Calculations on GeSb2Se4 (R3m) with LDA (remark: doubtful: the gap is so narrow that the bands may be inverted) yield a hole effective mass m_h* harmonically averaged over directions of 0.143 m_e. With HSE06@PBE, we obtain for the (10-10) surface of MgZnSe2 (P63mc) (10.8 Å film) an electron affinity (EA) of 3.79 eV. Calculations on Al3Fe2Ni (P-3m1, No. 164) with PET-OMat-S (machine-learned potential) yield a volume per atom of 11.8 Å^3/atom. With PET-OMat-S (machine-learned potential), we obtain for C2InSc6Sn (Fm-3m, No. 225) an E_f of -0.77 eV atom⁻¹. Calculations on NaW7 (P-4m2, No. 115) with PBE+rVV10L (remark: doubtful: it includes the strain energy of another functional's geometry) yield an E_f of 0.65 eV atom⁻¹. With PET-OMat-S (machine-learned potential), we obtain for a 2D slab of HfS3SeSn a mixing enthalpy ΔH_mix with respect to HfSnSe4 and HfSnS4 in the same 2D structure of 11.61 meV per atom. Calculations on HfZrBr2Cl6 (P1) with HSE06@PBE yield a calculated bandgap energy of 4.71 eV. Calculations on AlPSbTl (P3m1, No. 156) with r²SCAN yield a mean density of states in a window of roughly ±0.4 eV centred on E_F of 0.164 states/eV per atom. Calculations on In4MgO8Zn (F-43m, No. 216) with WC yield a calculated largest E_g near the Fermi energy of 1.551 eV and a calculated electronic gap between occupied and empty levels of 1.551 eV. When GeO2 (phase not stated) is measured, the formation enthalpy is -558 kJ/mol (298 K). Calculations on beta-quartz GeO2 (P6222) with GGA-PBE yield an E_f of -1.50 eV atom⁻¹. Calculations on copper substituting for zinc (next to 4 Se) in CdS2Se2Zn3 (Cm, No. 8) ((11-20) biaxial strain ε_∥ = +2.4% (ordered-cell indexing), 1 of 12 sublattice sites) with LDA (remark: doubtful) yield a net μ_spin per cell of 0.109 μB and a largest local magnetic moment (spin contribution) of 0.035 μB. Calculations on a film with its surfaces parallel to the (100) planes of BCoRe (approximately 8 Å thick, with Pd on the outermost Co sites) with GGA-PBEsol yield a work function φ of 5.29 eV. With PBE+D3, we obtain for the HInO2 (100) surface (Pmn2_1, No. 31) (d_slab = 6.7 Å) an ionization potential (IP) of 6.68 eV. With r²SCAN, we obtain for AgBiCrMoO8 (I-4, No. 82) a calculated bandgap energy of 1.51 eV. Calculations on SrCaHf2O6 (I-42m) with GGA-PBE yield a unit cell dimension a of 5.710 Å, a lattice parameter c of 8.281 Å, a theoretical density of 7.141 g/cm^3, an average nearest-neighbour interatomic distance of 2.174 Å and a mean Hf–neighbor distance (6 nearest neighbors) of 2.081 Å. Calculations on Br2Cl4Li5Na (C2/m, No. 12) with GGA-PBEsol yield a hole effective mass m_h* harmonically averaged over directions of 1.108 m_e, a G_H of 19.21 GPa, a VRH-averaged elastic modulus E of 47.63 GPa, a largest normal-mode wavenumber at the simulation cell's Brillouin-zone center of 379.7 1/cm, an E_mix (ref. Li3Cl2Br and Na3Cl2Br, both Immm) of 10.23 meV per atom and a Voigt-Reuss-Hill Poisson ratio ν_VRH of 0.240. With revPBE, we obtain for a 2D slab of Mo2Se3Te (remark: doubtful: it includes the strain energy of another functional's geometry) a mixing enthalpy ΔH_mix with respect to MoTe2 and MoSe2 in the same 2D structure of -21.66 meV per atom. With r²SCAN, we obtain for HfB2 (hafnium diboride) (P-3m1, No. 164) a unit cell dimension a of 3.137 Å and a lattice parameter c of 3.479 Å. Calculations on indium substituting for zinc (site 4 of 5) in S4SeZn5 (R3m, No. 160) (substituted fraction x = 1/20) with revTPSS (remark: doubtful: the moment doesn't fit the electron count, so bands are partly filled on this k-mesh) yield a calculated largest E_g near the Fermi energy of 1.442 eV and a calculated electronic gap between occupied and empty levels of 0.000 eV. Calculations on zirconium substituting for yttrium in YSb (yttrium antimonide) (F-43m, No. 216) (substituted fraction x = 1/16) with r²SCAN yield a unit cell dimension a of 6.910 Å, an average distance from the dopant site to its 4 nearest neighbors of 2.822 Å and an atomic volume change ΔΩ/Ω_0 of -1.307 %. Calculations on BaSrTiSnO6 (Pmmm) with LDA yield an E_f of -3.04 eV atom⁻¹. Calculations on a (110) slab of tetrataenite (FeNi) (d_slab = 8.9 Å) with GGA-PBE yield a surface energy γ of 2.35 J/m². Calculations on Cd2HgSe4Zn (Pc, No. 7) with r²SCAN yield a calculated bandgap energy of 0.57 eV. Experimentally, SSeSn (alloy, P-3m1) has a band gap of 1.59 eV (nanostructure, diffuse reflectance). With revPBE+D3(BJ), we obtain for SSeSn (Cm, No. 8) a calculated largest E_g near the Fermi energy of 0.819 eV and a calculated electronic gap between occupied and empty levels of 0.819 eV.